Computed values

orthorhombic SnHf2SiO8 (Cmmm) | HISS+SOC | theoretical band gap: 4.58 eV
monoclinic CaZnP (C2/m), +3% axial strain in the [010] direction | r2SCAN+rVV10 | theoretical band gap: 0.79 eV
monoclinic Pb5SnTe6 (C2/m), ε_biax = +2.25% in the (100) plane | PBEsol | theoretical band gap: 0.22 eV
tetragonal CaCu2O4 (I41/a) | LDA | theoretical band gap: 0.60 eV
monoclinic BeMg2CdTe4 (Cm) | HSE06 | theoretical band gap: 2.73 eV
rhombohedral SrLi4P2 (R-3m) | r2SCAN+D3(BJ) | theoretical band gap: 1.36 eV
CsAgCdSe2 (Cmme) | HSE06 | theoretical band gap: 2.56 eV
tetragonal In3PTe2 (I4/mmm) | r2SCAN (remark: doubtful: it relaxed to a cell whose proportions differ from the given one's by over 8%) | theoretical band gap: 0.00 eV
Li4SSe (R-3m) | ωB97X | theoretical band gap: 8.46 eV
cubic WMo2Cr (F-43m) | r2SCAN | theoretical band gap: 0.00 eV
tetragonal YFe2Ga2C (P4/mmm), ε_biax = +3% in the (001) plane | HSE06 | theoretical band gap: 0.00 eV
AuScS2 (R-3m) | PBEsol | theoretical band gap: 0.90 eV
KTaAs2 (I-42d), +1.6% biaxial strain in the (001) plane, other dimensions held | DD-r2SCANH | theoretical band gap: 0.99 eV
tetragonal IrCuGa4 (I422) | LDA | theoretical band gap: 0.00 eV
SnPtS4 (Imma), on the lattice of SnPtSe4 | PBEsol | theoretical band gap: 0.83 eV
orthorhombic strontium indate (Pnma), ε_biax = -3% in the (010) plane | MGGAC | theoretical band gap: 3.07 eV [measured: SrIn2O4 (Pnma): optical gap = 3.8 eV (from a Tauc plot, at an unstated temperature, by diffuse reflectance, on a powder)]
monoclinic Ta2WO8 (Cm) | LDA+U | theoretical band gap: 1.69 eV
Al2Tl2SSe3 (P3m1) | HISS | theoretical band gap: 0.35 eV
triclinic Sn5PbSi4Ge2 (P1) | HSE06 | theoretical band gap: 0.44 eV
B2NP (P3m1), -1.5% biaxial strain in the (11-20) plane | PBEsol | theoretical band gap: 0.00 eV
B11 TiAg (P4/nmm), +0.8% uniaxial strain along [110] | HSE06 | theoretical band gap: 0.00 eV
cubic MgHfRuAu (F-43m) | BEEF-vdW | theoretical band gap: 0.00 eV
cubic Ba2MnTeO6 (Fm-3m) | HSE06 (remark: not the ground state) | theoretical band gap: 2.32 eV
triclinic Au2ZnSnS3Se (P1) | r2SCAN | theoretical band gap: 1.56 eV